Calculated properties

Hf4ZrTiN2 [Cmmm], 1 + 1 superlattice
functional: r2SCAN
atomic volume: 17.1 Å³/atom

EuAgAs [P63/mmc]
functional: r2SCAN
remark: doubtful
electronic density of states near the Fermi level (within about 0.4 eV): 1.915 states/eV per atom

T-yttrium tantalate [I41/a]
functional: mBEEF
remark: doubtful: it includes the strain energy of another functional's geometry
enthalpy of formation: -3.55 eV per atom
measured: YTaO4 (M' monoclinic, P2/c): formation enthalpy = -2067 kJ/mol (powder, 298 K, oxide melt solution calorimetry with literature oxide enthalpies)

B2 NiGa
functional: r2SCAN
computed band gap: 0.00 eV